First-principles data

## SnHfO3 in R3m, -3% biaxial strain in the (0001) plane
mBEEF results
energy difference ΔE with respect to the unstrained lattice: 26.16 meV/atom
half-trace of the in-plane stress tensor (compression negative): -9.727 GPa

## ZrVSe3Te in P3m1
DFT-HSE06 results
DOS within ~0.2 eV of EF: 0.261 states/eV per atom
spin polarization ratio near the Fermi energy: 52.19 %
highest spin magnetic moment among all atomic sites: 1.792 μ_B

## CrIr5 in P-62m, No. 189
TM results
cell volume per atom: 14 Å3/atom

## Ga2AlP2Sb in I-4m2, No. 119, pressure: 1.5 GPa
DFT-r2SCAN results
computed Eg (direct): 0.869 eV

## Mg3Hf5ZrN3 in Cm, No. 8
DFT-HSE06 results
formation energy: -0.9 eV/atom

## Ca2H2O2ClBr in P3m1, No. 156
DFT-r2SCAN results
remark: without LO-TO splitting
highest optical phonon frequency at Γ: 3752 1/cm

## KNaNb2O6 in Pm
TPSSh results
computed Eg (direct): 3.285 eV

## Zr3S5Se in Cm
PET-MAD-S 1.6+D3(BJ) (machine-learned potential) results
formation energy: -1.8 eV/atom

## stannite-type Cu2HgSnTe4, under biaxial strain of +2.25% in the (001) plane
DFT-r2SCAN results
energy difference ΔE with respect to the unstrained lattice: 5.013 meV/atom
half-trace of the in-plane stress tensor (compression negative): 1.149 GPa

## CuCd2Zn3O6 in R3
DFT-PBEsol results
DOS within ~0.4 eV of EF: 0.320 states/eV per atom
spin polarization ratio near the Fermi energy: -65.51 %
highest spin magnetic moment among all atomic sites: 0.558 μ_B

## TiSi in P4/mmm, on the lattice of TiAl
DFT-r2SCAN results
remark: doubtful
DOS within ~0.2 eV of EF: 0.500 states/eV per atom

## dicobalt carbide in Pnnm, No. 58, under biaxial strain of -1.5% in the (001) plane
LAK results
cell volume per atom: 9 Å3/atom
experiment: unstrained Co2C (Pnnm): volume = 9.38 Å³/atom (diffraction)

## GaAl2As3 in I-4m2, No. 119, under biaxial strain of +2.4% in the (110) plane
DFT-r2SCAN results
strain along the (110) plane normal: -2.259 %

## Mg4Te3O in P-43m, No. 215
OFR2 results
formation energy: -1.2 eV/atom

## CaIr2SiP in I4mm
DFT-HSE06 results
C33: 258.3 GPa
C44: 101.9 GPa
VRH Poisson's ratio: 0.224
speed of sound (longitudinal, polycrystalline): 5.644 km s⁻¹
S-wave velocity of the polycrystalline material: 3.366 km s⁻¹
Debye temperature derived from elastic moduli: 439.9 K

## V3Ta2NbC6 in P-3m1, No. 164
DFT-r2SCAN results
cell volume per atom: 10 Å3/atom